{"formula": "InGaSSe", "case": "ultrathin sheet, parallel bilayer, Se-on-In stacking", "xc": "PBE+D3(BJ)", "remark": "doubtful", "CBM depth below vacuum [eV]": 4.93}
{"formula": "orthorhombic MnPtTeSe", "sg": "Pmma, no. 51", "case": "m/n superlattice, m = 1, n = 1", "xc": "PBEsol", "remark": "not the ground state", "magnetic moment per atom [Bohr magnetons per atom]": 0.82}
{"formula": "trigonal In2AlGaO6", "sg": "P-3m1, no. 164", "case": "m/n superlattice, m = 2, n = 2", "xc": "r2SCAN", "calculated energy band gap [eV]": 2.33}
{"formula": "B2 CuPd", "case": "m/n superlattice, m = 1, n = 1", "xc": "LDA", "volume [A^3/atom]": 12.6, "expt.": "CuPd (Pm-3m): volume = 13.34 Å³/atom (diffraction)"}
{"formula": "orthorhombic TaNbAsP", "sg": "Pmm2, no. 25", "case": "m/n superlattice, m = 1, n = 1", "xc": "PBE", "density [g/cc]": 9.390, "nearest-neighbor distance averaged over all atoms [Å]": 2.562, "length of lattice vector a [Å]": 3.382, "lattice parameter b [Å]": 3.425, "unit-cell parameter c [Å]": 11.60, "average nearest-neighbor distance around Nb (CN = 6) [Å]": 2.588}
{"formula": "hexagonal InGaO3", "xc": "LDA", "hole effective mass (harmonic mean over directions) [m0]": 1.596}
{"formula": "zinc-blende GaP", "sg": "F-43m", "xc": "PBEsol", "K0 [GPa]": 87, "expt.": "bulk modulus = 88.7 GPa"}
{"formula": "Janus SnSSe", "sg": "P3m1, no. 156", "xc": "LDA", "K0 [GPa]": 49}
{"formula": "tungsten disulphide (WS2)", "case": "ultrathin sheet, bilayer, 180° twist, S on top of S", "xc": "LDA", "CBM depth below vacuum [eV]": 4.08}
{"formula": "monoclinic Rb2Li2SeS", "sg": "P21/m, no. 11", "case": "m/n superlattice, m = 2, n = 2", "xc": "r2SCAN", "calculated energy band gap [eV]": 3.17}
{"formula": "monoclinic Co2AgCuSn4", "sg": "P2/m, no. 10", "xc": "PET-OMat-S (machine-learned potential)", "formation energy from the elements [eV/atom]": -0.01}
{"formula": "bismuth trisulfide (Bi2S3)", "case": "ultrathin sheet, parallel-stacked bilayer, S on top of S", "xc": "PBE+D3(BJ)", "CBM depth below vacuum [eV]": 5.27}
{"formula": "GeSb2Se4", "case": "ultrathin sheet, bilayer, 180° twist, Se on top of Se", "xc": "HSE06", "remark": "doubtful: the step to a band edge, which was taken from another method's bands, may not hold here", "calculated energy band gap [eV]": 0.00}
{"formula": "orthorhombic Fe2CoNiB4", "sg": "Pmm2, no. 25", "case": "m/n superlattice, m = 1, n = 1", "xc": "PW91", "magnetic moment per atom [Bohr magnetons per atom]": 0.16}
{"formula": "monoclinic Rh2SiGe", "sg": "P21/c, no. 14", "case": "m/n superlattice, m = 2, n = 2", "xc": "SevenNet-0 (machine-learned potential)", "K0 [GPa]": 132}
{"formula": "trigonal ScInO3", "sg": "P3m1, no. 156", "case": "m/n superlattice, m = 1, n = 1", "xc": "MACE-MPA-0 (machine-learned potential)", "volume [A^3/atom]": 12.2}
{"formula": "trigonal In2SbAs", "sg": "P3m1, no. 156", "case": "m/n superlattice, m = 1, n = 1", "xc": "PBEsol", "calculated energy band gap [eV]": 0.00, "expt.": "InAs0.50Sb0.50 (alloy, zinc blende, F-43m): band gap = 0.11 eV (film, 5 K, magneto-infrared transmission)"}
{"formula": "rhombohedral Mg2SnSiO6", "sg": "R3, no. 146", "xc": "rigid-ion Morse (force field)", "K0 [GPa]": 209}
{"formula": "lead diiodide (PbI2)", "case": "ultrathin sheet, parallel-stacked bilayer, I on top of I", "xc": "PBE+D3(BJ)", "calculated energy band gap [eV]": 2.44}
{"formula": "Sb2SeTe2", "case": "ultrathin sheet, bilayer, one layer rotated by 180°, Se directly above Te", "xc": "PBE+D3(BJ)", "calculated energy band gap [eV]": 0.35}
{"formula": "hexagonal Mn3Fe3SnGe", "sg": "P-6m2, no. 187", "case": "m/n superlattice, m = 1, n = 1", "xc": "MACE-MPA-0 (machine-learned potential)", "volume [A^3/atom]": 13.0}
{"formula": "orthorhombic MnCrNi2As2", "sg": "Pmm2, no. 25", "case": "m/n superlattice, m = 1, n = 1", "xc": "PBEsol", "electronic DOS in a window of about ±0.4 eV centered on the Fermi energy [states/eV per atom]": 0.712, "near-EF spin polarization [%]": -12.68, "largest local spin magnetic moment μ_spin [Bohr magnetons]": 2.475}
{"formula": "cubic cesium tin tribromide", "sg": "Pm-3m, no. 221", "xc": "LDA", "remark": "doubtful: it includes the strain energy of another functional's geometry", "formation energy from the elements [eV/atom]": -1.47}
{"formula": "tetragonal Hf2GeSiS2", "sg": "P-4m2, no. 115", "xc": "PBEsol", "density [g/cc]": 8.763, "nearest-neighbor distance averaged over all atoms [Å]": 2.598, "length of lattice vector a [Å]": 3.540, "unit-cell parameter c [Å]": 7.889, "average nearest-neighbor distance around Hf (CN = 9) [Å]": 2.717}
{"formula": "hexagonal NbWAlC", "sg": "P63mc, no. 186", "xc": "PET-OMAD-S (machine-learned potential)", "volume [A^3/atom]": 13.7}
{"formula": "hexagonal tungsten mononitride (WN)", "sg": "P63/mmc, no. 194", "xc": "PET-OMat-S (machine-learned potential)", "formation energy from the elements [eV/atom]": -0.28, "expt.": "WN (δ, WC-type, P-6m2): formation enthalpy = -24.5 kJ/mol (298 K)"}
{"formula": "cubic cesium thallium trichloride (CsTlCl3)", "sg": "Fm-3m, no. 225", "xc": "PBE", "hole effective mass (harmonic mean over directions) [m0]": 0.650}
{"formula": "trigonal W2S3Se", "sg": "P3m1, no. 156", "xc": "PBE+D3(BJ)", "volume [A^3/atom]": 18.0}
{"formula": "Y2Al2SiGe", "sg": "C2/m", "case": "2 + 2 superlattice", "xc": "PBE", "volume [A^3/atom]": 20.1}
{"formula": "rhombohedral YbRbSSe", "sg": "R3m, no. 160", "xc": "MACE-MPA-0 (machine-learned potential)", "formation energy from the elements [eV/atom]": -1.30}
{"formula": "orthorhombic PbHfN2", "sg": "Ima2, no. 46", "xc": "PBEsol", "volume [A^3/atom]": 17.7}
{"formula": "orthorhombic ZrNbHfCN2", "sg": "Pmmn, no. 59", "case": "m/n superlattice, m = 2, n = 2", "xc": "PET-OMat-S (machine-learned potential)", "K0 [GPa]": 249}